Simulation summary

crystal; space group; system; functional; remark; result; experimental value
InAl2GaP2Sb2; Pm, no. 6; -; HSE06; -; "longitudinal acoustic velocity (polycrystalline average) 5.097 km/s; shear sound speed (polycrystalline) 2.887 km/s; Debye temperature from elastic constants 323.4 K"; -
Zn2Al; Cmmm; -; PET-MAD-S 1.6 (machine-learned potential); -; atomic volume 14.9 Å^3/atom; -
Mg4TeSe3; Pm-3m, no. 221; (111)-plane biaxial strain: -1%; PBEsol; without LO-TO splitting; highest phonon wavenumber at q = 0 (without LO–TO splitting) 284 cm⁻¹; -
3R-cuprous aluminate; -; ε = +2% along [0001], all other strain components zero; PBEsol; -; "total energy per atom referenced to zero strain 6.594 meV per atom; tension-positive uniaxial stress 10.83 GPa"; -
ferroelectric lithium tantalate; -; at 15 gigapascals; PET-OMat-S (machine-learned potential); -; atomic volume 9.8 Å^3/atom; LiTaO3 (R3c) at ambient pressure: volume = 10.56 Å³/atom (diffraction)
YScIn2N4; R3m, no. 160; ε = -3% along [0001], all other strain components zero; HSE06; -; theoretical band gap Eg 2.30 eV; -
KNaTl2Si2; P4mm, no. 99; -; LDA; -; atomic volume 26.2 Å^3/atom; -
K2NaAuO; P4/mmm, no. 123; -; SCAN0; -; theoretical Eg (direct) 2.749 eV; -
V5Ge; Cmmm; -; PBEsol; without LO-TO splitting; highest phonon wavenumber at q = 0 (without LO–TO splitting) 328 cm⁻¹; -
SrNiCuSi; P-6m2, no. 187; -; HSE06; doubtful: it includes the strain energy of another functional's geometry; formation energy per atom -0.38 eV atom⁻¹; -
CuInZrSe3; P21/m, no. 11; -; SCAN+rVV10; -; electron band mass 0.75 m₀; -
Cu5Sn; C2/m, no. 12; lattice fixed to that of Pt5Sn; r2SCAN; -; "avg. NN distance rNN 2.712 angstrom; average distance from the Cu site to its 12 nearest neighbors 2.825 angstrom"; -
AlPS3; C2/m, no. 12; -; HSE06+D3(BJ); -; theoretical band gap Eg 2.02 eV; -
SrCa2Al2As4; C2/m, no. 12; -; HSE06; -; electron band mass 0.32 m₀; -
1T-vanadium disulfide; -; applied [11-20]–[0001] shear of +3.38%; r2SCAN+D3(BJ); -; "electronic density of states near the Fermi level (within about 0.2 eV) 0.328 states/eV per atom; mean Fermi speed 1.520 10⁵ m/s; spin polarization near the Fermi level 68.05 %; largest single-site spin moment (m_max) 1.088 μB; total energy per atom referenced to zero strain 1.204 meV per atom; shearing stress (τ) 0.651 GPa"; -
GaIn3As2BiSb; Cm; -; PET-OMat-S (machine-learned potential); -; formation energy per atom -0.13 eV atom⁻¹; -